{"compound": "SiGe3O8", "space_group": "C2", "method": "GGA-PBEsol", "volume [Å³/atom]": 15}
{"compound": "B1 potassium chloride", "method": "r²SCAN", "volume [Å³/atom]": 31, "expt.": "volume 31.08 Å³/atom (298 K, diffraction)"}
{"compound": "TiV3O8", "space_group": "C2/m", "method": "CHGNet 0.3.0 (machine-learned potential)", "volume [Å³/atom]": 10}
{"compound": "ordered Hf₀.₅Ti₀.₅Si", "space_group": "Pmn2₁, #31", "method": "GGA-PBEsol", "volume [Å³/atom]": 16}
{"compound": "ordered ZnS₀.₅Se₀.₅", "space_group": "Pmc2₁, #26", "method": "PW91", "volume [Å³/atom]": 22}
{"compound": "yttrium orthoaluminate", "space_group": "R32, #155", "method": "GGA-PBEsol", "volume [Å³/atom]": 11, "expt.": "YAlO3 (P63/mmc): volume 12.34 Å³/atom (diffraction)"}
{"compound": "PtPd₃Sr₂", "space_group": "R3̄m, #166", "method": "PET-OMat-S (machine-learned potential)", "volume [Å³/atom]": 21}
{"compound": "K2PdAs2", "space_group": "Cmcm", "method": "r²SCAN", "volume [Å³/atom]": 28}
{"compound": "δ-CdI₂O₆", "method": "PBE+D3(BJ)", "volume [Å³/atom]": 16, "expt.": "volume 15.86 Å³/atom (diffraction)"}
{"compound": "Heusler FeCo₂Ge", "space_group": "Fm3̄m, #225", "method": "GGA-PBEsol", "volume [Å³/atom]": 11}
{"compound": "Si2N2O", "space_group": "Cmc21", "method": "GGA-PBE", "volume [Å³/atom]": 12, "expt.": "volume 11.82 Å³/atom (diffraction)"}
{"compound": "HfCoNiSi2", "space_group": "I-4m2", "method": "PET-OMat-S (machine-learned potential)", "volume [Å³/atom]": 13}
{"compound": "Ti₂ZrN₃", "space_group": "P2/m, #10", "method": "GGA-PBEsol", "volume [Å³/atom]": 10}
{"compound": "Cu₂Pt", "space_group": "I4/mmm, #139", "method": "EAM (force field)", "remark": "doubtful: it relaxed to a cell whose proportions differ from the given one's by over 8%", "volume [Å³/atom]": 12}
{"compound": "Cd₃Th", "space_group": "P6₃/mmc, #194", "method": "r²SCAN", "volume [Å³/atom]": 25}
{"compound": "gamma-nickel", "method": "DFT-LDA", "volume [Å³/atom]": 10, "expt.": "volume 10.94 Å³/atom (293 K, diffraction)"}
{"compound": "SrCa3Hg2Sn2", "space_group": "P-4m2", "method": "GGA-PBE", "volume [Å³/atom]": 30}
{"compound": "rock-salt InP", "space_group": "Fm-3m", "method": "PET-OMat-S (machine-learned potential)", "volume [Å³/atom]": 21, "expt.": "InP (F-43m): volume 25.03 Å³/atom (diffraction)"}
{"compound": "InAl₅N₆", "space_group": "C2/m, #12", "method": "GGA-PBE", "volume [Å³/atom]": 9}
{"compound": "ordered Sn₀.₂₅Si₀.₂₅Ge₀.₅", "space_group": "I4̄2d, #122", "method": "GFN1-xTB (tight binding)", "volume [Å³/atom]": 25}
{"compound": "Ru2Ir", "space_group": "C2/m", "method": "GGA-PBE", "volume [Å³/atom]": 14}
{"compound": "delta-tungsten mononitride", "space_group": "P6̄m2, #187", "method": "GGA-PBE", "volume [Å³/atom]": 10, "expt.": "volume 10.23 Å³/atom (diffraction)"}
{"compound": "Nb₂ZrSr₃O₉", "space_group": "P3̄m1, #164", "method": "GGA-PBE", "volume [Å³/atom]": 14}
{"compound": "InGaN2", "space_group": "P3m1", "method": "GFN1-xTB (tight binding)", "volume [Å³/atom]": 15}
{"compound": "ordered In₀.₅Ga₀.₅Sb₀.₅As₀.₅", "space_group": "Pm, #6", "method": "GGA-PBE", "volume [Å³/atom]": 30}
{"compound": "LiP₅", "space_group": "Pna2₁, #33", "method": "MACE-MPA-0 (machine-learned potential)", "volume [Å³/atom]": 19, "expt.": "volume 18.74 Å³/atom (diffraction)"}
{"compound": "ordered Al₀.₂₅In₀.₇₅GaO₃", "space_group": "P3̄m1, #164", "method": "GGA-PBE", "volume [Å³/atom]": 12}
{"compound": "Al2AsP", "space_group": "Pmc21", "method": "PET-OMat-S (machine-learned potential)", "volume [Å³/atom]": 22}
{"compound": "ZrTiSi4", "space_group": "F222", "method": "PET-MAD-S 1.6 (machine-learned potential)", "volume [Å³/atom]": 15}
{"compound": "rock-salt tin selenide", "method": "GGA-PBEsol", "volume [Å³/atom]": 26, "expt.": "volume 27.27 Å³/atom (diffraction)"}
{"compound": "c-silicon", "method": "GGA-PBE", "volume [Å³/atom]": 20, "expt.": "volume 20.02 Å³/atom (298 K, diffraction)"}
{"compound": "silica", "space_group": "Cc, #9", "method": "SevenNet-l3i5 (machine-learned potential)", "volume [Å³/atom]": 16, "expt.": "volume 14.74 Å³/atom (diffraction)"}